Simulation summary

At the LDA level, CsRbHfBr4I2 (Cm) (remark: doubtful: it includes the strain energy of another functional's geometry) shows an energy of mixing from Rb2HfBr4I2 and Cs2HfBr4I2 in the C2/m structure of 2.655 meV/atom. According to SCAN0, orthorhombic Si2CN4 (Aea2, orthorhombic) (biaxially strained by +1% in the (001) plane, cell otherwise fixed) has a calculated band gap of 6.85 eV. At the r2SCAN level, Au3Ag2Sn (R32) (on the lattice of Au3In2Sn) shows a density of states within about 0.2 eV of the Fermi level of 0.343 states/eV per atom, a Drude plasma energy (mean over directions) of 4.870 eV, a Drude plasma energy (in the basal plane) of 4.795 eV, a Drude plasma energy (along c) of 5.016 eV, a resistivity times mean free path, ρλ (mean over directions) of 17.59 10⁻¹⁶ Ω m² and a resistivity times mean free path, ρλ (in the basal plane) of 18.91 10⁻¹⁶ Ω m². According to MS1, orthorhombic Cd3S2Te (Imm2, orthorhombic) has an energy of formation of -0.56 eV/atom. According to M06-SX, hexagonal barium disilicide (BaSi2) (P6/mmm, hexagonal) (-3% equibiaxial strain in (11-20)) has a volume of 23.9 Å³/atom. Experiment gives unstrained BaSi2 (P6/mmm) a volume of 26.87 Å³/atom (diffraction). According to GAM, Y4HfZr3Sb4 (C2/m) has an energy of formation of -0.56 eV/atom. According to B3PW91, LuCuO2 (R-3m) (+2% biaxial strain in the (10-10) plane, other dimensions held) has a calculated smallest direct gap of 4.567 eV. According to HSE06+BSE, hexagonal InBaBO3F2 (P63/m, hexagonal) has a refractive index at 589 nm with excitons of 1.823. At the r2SCAN level, tetragonal GaHfSc2 (P4/mmm, tetragonal) shows a density of states within about 0.2 eV of the Fermi level of 0.877 states/eV per atom, a mean Fermi velocity of 3.028 10⁵ m/s, a Drude plasma energy (mean over directions) of 3.850 eV, a Drude plasma energy (in the basal plane) of 4.297 eV, a Drude plasma energy (along c) of 2.748 eV and a resistivity times mean free path, ρλ (mean over directions) of 13.09 10⁻¹⁶ Ω m². According to HSE06, tetragonal Cd2OSe (I-42d, tetragonal) has a calculated smallest direct gap of 0.833 eV. At the HISS+SOC level, tetragonal AlCa2Ba (P4/mmm, tetragonal) (at the lattice parameters of BaCa2Mg) shows a calculated band gap of 0.00 eV. At the vdW-DF level, rhombohedral ZnCuLa2 (R3m, rhombohedral) shows a lowest optical phonon at the zone centre (negative if imaginary) of 93.30 cm⁻¹. According to PBEsol, trigonal NbTaSrBa3S9 (P3m1, trigonal) has a calculated band gap of 0.42 eV. At the HSE06 level, tetragonal Au4MnHf (P4/mmm, tetragonal) (pressurized to 8 GPa) shows a net moment of 0.73 μB/atom. At the LDA level, rhombohedral AlIn4N2Sb3 (R3m, rhombohedral) (at the lattice parameters of In4AlN2As3) (remark: doubtful) shows a density of states within about 0.2 eV of the Fermi level of 0.238 states/eV per atom. According to HISS+SOC, cubic SnAu2Zn (Fm-3m, cubic) has a volume of 18.6 Å³/atom. At the r2SCAN level, tetragonal LiClF (I4/mmm, tetragonal) shows an energy of formation of -1.95 eV/atom. According to r2SCAN, trigonal ZrTl2F6 (P-3m1, trigonal) (pressurized to 7.5 GPa) (remark: without LO-TO splitting) has a top optical phonon of 598 cm-1. According to SevenNet-l3i5+D3(BJ) (machine-learned potential), rhombohedral AcCsSSe (R3m, rhombohedral) has a volume of 35.3 Å³/atom. At the r2SCAN level, bcc niobium metal (+1% equibiaxial strain in (001)) shows a density of states within about 0.2 eV of the Fermi level of 1.491 states/eV per atom, a mean Fermi velocity of 5.666 10⁵ m/s, a Drude plasma energy (mean over directions) of 9.180 eV, a Drude plasma energy (in the basal plane) of 9.115 eV, a Drude plasma energy (along c) of 9.309 eV and a resistivity times mean free path, ρλ (mean over directions) of 3.999 10⁻¹⁶ Ω m². Experiment gives unstrained Nb (Im-3m) a plasma energy of 7.21 eV (from infrared Drude fit, optical), a plasma energy of 7.91 eV (from infrared Drude fit, optical) and a product of resistivity and mean free path of 3.72 10⁻¹⁶ Ω m² (the material constant of Mayadas et al.). At the r²SCAN+D3(BJ) level, trigonal ScYRb2S4 (P-3m1, trigonal) shows a lowest optical phonon at the zone centre (negative if imaginary) of 55.16 cm⁻¹, a mean electronic relative permittivity of 4.808, a long-wavelength refractive index (mean over directions) of 2.193 and a birefringence (extraordinary less ordinary index) of -0.251. At the r2SCAN level, monoclinic Ag2Cu2Ni (Cm, monoclinic) shows a mean distance from Cu to its 12 nearest neighbours of 2.671 Å and a mean distance from Ag to its 12 nearest neighbours of 2.689 Å. At the DD-r²SCANH level, HgZn3S4 (P-43m) shows a calculated band gap of 2.76 eV. According to MACE-MPA-0 (machine-learned potential), tetragonal In5AlNi2Rh4 (I4/mmm, tetragonal) (at the lattice parameters of Co4Ni2AlIn5) has a lowest optical phonon at the zone centre (negative if imaginary) of 86.63 cm⁻¹. According to PBEsol, cubic FeAlSc6O2 (Fm-3m, cubic) has a Poisson's ratio (Hill average) of 0.231, a longitudinal speed of sound in a polycrystal of 7.255 km/s, a transverse speed of sound in a polycrystal of 4.293 km/s and an elastic Debye temperature of 560.2 K. At the PBEsol level, La2Ru4ZnSi3 (P-4m2) shows a volume of 17.4 Å³/atom. At the rigid-ion Morse (force field) level, rutile-type zirconium dioxide (+1% equibiaxial strain in (001)) shows an energy relative to the unstrained cell of 3.497 meV/atom and a mean in-plane stress, positive in tension of 4.337 GPa. At the MS2 level, cubic PdNiMg2 (Fm-3m, cubic) (at the lattice parameters of Mg2NiCu) shows a density of states within about 0.2 eV of the Fermi level of 0.337 states/eV per atom, a mean Fermi velocity of 7.304 10⁵ m/s, a spin polarisation near the Fermi level of 21.33 % and a largest spin moment on one atom of 0.387 μB. According to PBEsol, CaZrO3 (Pm-3m) (on the lattice of CaGeO3) has a calculated band gap of 2.95 eV. At the LDA level, orthorhombic AlCu5 (Cmmm, orthorhombic) (at the lattice parameters of Ni5Al) shows a density of states within about 0.2 eV of the Fermi level of 0.281 states/eV per atom. At the PET-OMAD-S+D3(BJ) (machine-learned potential) level, monoclinic CdSbBr (P21/m, monoclinic) (remark: doubtful: this method may have relaxed the cell to another structure than the given one) shows a lowest optical phonon at the zone centre (negative if imaginary) of 32.71 cm⁻¹. According to PBEsol, rhombohedral zinc sulphide (ZnS) (R3m, rhombohedral) (+4.5% equibiaxial strain in (0001)) has an energy relative to the unstrained cell of 35.55 meV/atom and a mean in-plane stress, positive in tension of 6.182 GPa.